According to LDA, HfZr3Ru4Sb4 [P-43m] has a volume per atom of 20.1 Å³ per atom.
At the PET-OMat-S (machine-learned potential) level, ZrTi2Ru [P4/mmm] (remark: without LO-TO splitting) shows a maximum zone-center phonon frequency (no LO-TO splitting) of 267 cm-1.
According to PBEsol+U, LiZnPO4 [I-4] has a calculated minimum direct band gap of 5.436 eV.
At the HISS level, Hf4C3O [Cmmm] shows a volume per atom of 12.2 Å³ per atom.
According to vdW-DF2, KHBr2 [R-3m] (remark: doubtful: it relaxed to a cell whose proportions differ from the given one's by over 8%) has a calculated Eg of 4.29 eV.
According to PBEsol on HSE06 bands + SOC, TeO3 [R-3c] (-1.6% uniaxial strain along [0001]) has a 300 K electron mobility averaged over x, y and z of 95.29 cm²/Vs, an electron mobility parallel to the applied stress at 300 K of 112.2 cm²/Vs and a mean transverse electron mobility (⊥ to the loading axis, 300 K) of 86.81 cm²/Vs.
According to evGW0@PBEsol, ordered AlP0.5As0.5 [I-42d] has a calculated minimum direct band gap of 2.264 eV.
According to r2SCAN+SOC, MoWAl [I4mm] has a volume per atom of 15.5 Å³ per atom.
According to rVV10, TiSn2Se6 [C2/m] (keeping the HfSn2Se6 lattice) has a softest optical mode frequency at q = 0 (negative if unstable) of -103.1 cm-1.
According to r2SCAN, Ga2Al4N3As3 [Pmm2] has a volume per atom of 15.7 Å³ per atom.
At the LDA level, SnGe5N8 [F-43m] (+0.8% biaxial strain in the (001) plane) shows an energy relative to the unstrained structure of 1.425 meV per atom and a mean in-plane stress (negative in compression) of 2.796 GPa.
At the PBEsol+U level, AgCu2VSe4 [P-42m] shows an electron band mass of 2.87 m₀.
At the PBEsol level, InAl3N3P [P3m1] shows a density of states within about 0.2 eV of the Fermi energy of 0.087 states/eV per atom.
According to r2SCAN, Pd4InGaAl4 [C2/m] (at 9 GPa) has a density of states within about 0.2 eV of the Fermi energy of 0.227 states/eV per atom.
At the r2SCAN level, fluorite-type Al2Cu [Fm-3m] (remark: without LO-TO splitting) shows a maximum zone-center phonon frequency (no LO-TO splitting) of 288 cm-1.
At the HSE06 level, TlAlPAs [P-4m2] shows a calculated minimum direct band gap of 0.867 eV.
According to PET-OMat-S (machine-learned potential), Heusler NbRu2Al ((001) biaxial strain, ε = +1.5%) has an energy relative to the unstrained structure of 8.375 meV per atom and a mean in-plane stress (negative in compression) of 5.968 GPa.
According to r2SCAN+D3(BJ), CoAsO4 [C2/m] ((100) biaxial strain, ε = +1.2%) has a unit cell dimension a of 10.18 Å, a unit-cell edge length b of 2.858 Å, a unit-cell parameter c of 4.897 Å, a calculated density of 5.236 g/cm3, an avg. NN distance rNN of 1.859 Å and a shortest As–neighbor distance in the first coordination shell of 1.816 Å.
According to PET-OMat-S (machine-learned potential), Zn2Cu3Ge [R-3m] has an enthalpy of formation of 0.03 eV/atom.
According to HSE06, Zn8S5Te3 [P3m1] has a calculated minimum direct band gap of 1.186 eV.
According to PBEsol, YZrIr2Al [I-4m2] (+2.4% uniaxial strain along [001], other dimensions held) has a softest optical mode frequency at q = 0 (negative if unstable) of 82.29 cm-1.
In experiments on SF6 (C2/m), the volume is 12.64 Å³/atom (diffraction). At the r2SCAN+D3(BJ) level, bcc SF6 [Im-3m] (remark: doubtful: two programs disagree under rev-vdW-DF2) shows a volume per atom of 13.2 Å³ per atom.
At the PET-MAD-S 1.6 (machine-learned potential) level, MoP2 [Cmc2_1] ((100) biaxial strain, ε = -2%) shows a volume per atom of 14.4 Å³ per atom.
At the HSE06 level, ScLaPt2Al2 [P-3m1] (4 GPa) shows a calculated Eg of 0.00 eV.